First-principles data

| compound | symmetry | case | functional | result | experiment |
|---|---|---|---|---|---|
| InGaTe2 | P4/mmm | at 6 GPa | DFT (r2SCAN) | lattice constant a 4.159 Å; lattice constant c 5.858 Å; density 7.206 g/cm³; mean distance to the nearest neighbour 2.929 Å; shortest distance from Ga to its first shell of neighbours 2.929 Å; longest distance from Ga to its first shell of neighbours 2.941 Å | - |
| Zn₆Se₂TeS₃ | P1 | - | DFT-PBEsol | lattice constant a 6.809 Å; lattice constant b 6.816 Å; lattice constant c 6.818 Å; density 4.971 g/cm³; mean distance to the nearest neighbour 2.364 Å | - |
| Mg₂BaO₃ | Immm | -2.25% biaxial strain in the (010) plane | DFT-PBEsol | lattice constant a 3.489 Å; lattice constant b 4.253 Å; lattice constant c 10.37 Å; density 5.052 g/cm³; mean distance to the nearest neighbour 2.116 Å; shortest distance from Mg to its first shell of neighbours 1.972 Å | - |
| B₂NP | P-4m2 | -1% uniaxial strain along [001] | DFT (r2SCAN) | lattice constant a 2.908 Å; lattice constant c 4.095 Å; density 3.194 g/cm³; mean distance to the nearest neighbour 1.735 Å; shortest distance from B to its first shell of neighbours 1.686 Å; longest distance from B to its first shell of neighbours 1.881 Å | - |
| SrCdCu4O6 | Pmm2 | +2.4% biaxial strain in the (001) plane | DFT (r2SCAN) | lattice constant a 4.058 Å; lattice constant b 11.01 Å; lattice constant c 3.439 Å; density 5.948 g/cm³; mean distance to the nearest neighbour 1.981 Å; shortest distance from Cd to its first shell of neighbours 2.243 Å | - |
| ScSbSe3 | P21/m | +2% uniaxial strain along [100] | r2SCAN+D3(BJ) | lattice constant a 7.136 Å; lattice constant b 3.871 Å; lattice constant c 9.561 Å; density 5.076 g/cm³; mean distance to the nearest neighbour 2.677 Å; shortest distance from Sc to its first shell of neighbours 2.698 Å | - |
| CoLaGe | P4/nmm | - | DFT (r2SCAN) | lattice constant a 4.337 Å; lattice constant c 6.737 Å; density 7.090 g/cm³; mean distance to the nearest neighbour 2.651 Å; mean distance from Co to its 4 nearest neighbours 2.485 Å | a = 4.194, c = 7.028 Å (diffraction) |
| zinc-blende GaSb | F-43m | - | DFT (r2SCAN) | lattice constant a 6.132 Å; density 5.516 g/cm³; mean distance to the nearest neighbour 2.655 Å; mean distance from Ga to its 4 nearest neighbours 2.655 Å | a = 6.13 Å (zincblende), density 5.6 g/cm³ (zincblende, 300 K) |